DFT results

PBEsol predicts that Co₆PtNi (No. 187) has a volume of 11.0 Å³ per atom.
PBEsol predicts that WMo₃N₄ (No. 10) (ε_[010] = +0.5%, uniaxial) has a volume of 9.9 Å³ per atom.
PET-OMAD-S (machine-learned potential) predicts that Au₇In₃Sn₂Bi₃ (No. 156) has a volume of 23.7 Å³ per atom.
PBEsol gives TiVO₄ (No. 65) (+1% (010) biaxial strain) a volume of 10.2 Å³ per atom.
LDA predicts that Ga₅PSb₄ (No. 123) (under an applied pressure of 3 GPa) has a volume of 19.6 Å³ per atom.
PET-OMat-S (machine-learned potential) gives PdIn2 (Immm) a volume of 20.4 Å³ per atom.
optB88-vdW predicts that Ca₂GaSbO₆ (No. 123) has a volume of 12.1 Å³ per atom.
PBEsol gives Mn₂FeNi (No. 99) (ε_[100] = +1.5%, uniaxial) (remark: doubtful) a volume of 10.6 Å³ per atom.
PBEsol predicts that CdAgCu (Imma) (-2% biaxial strain in the (010) plane) has a volume of 16.1 Å³ per atom.
PET-OMat-S (machine-learned potential) predicts that Cu3Se2Te (P3m1) (+1% biaxial strain in the (0001) plane) has a volume of 21.7 Å³ per atom.
LDA predicts that Re3B (Cmcm) (-1.5% biaxial strain in the (001) plane) has a volume of 12.0 Å³ per atom. In the lab, unstrained Re3B (Cmcm) shows a volume of 12.21 Å³/atom (diffraction).
r2SCAN gives Sn₃GeO₈ (No. 121) a volume of 10.8 Å³ per atom.
PBEsol gives yttrium monoaluminate (No. 167) a volume of 10.0 Å³ per atom. In the lab, YAlO3 (P63/mmc) shows a volume of 12.34 Å³/atom (diffraction).
LDA gives NaBiHf₂O₆ (No. 146) (under an applied pressure of 4 GPa) a volume of 12.5 Å³ per atom.
SevenNet-l3i5 (machine-learned potential) predicts that Sc2SnSiO7 (Cm) has a volume of 13.3 Å³ per atom.
PBEsol gives TaNbV₂O₁₀ (No. 6) a volume of 12.3 Å³ per atom.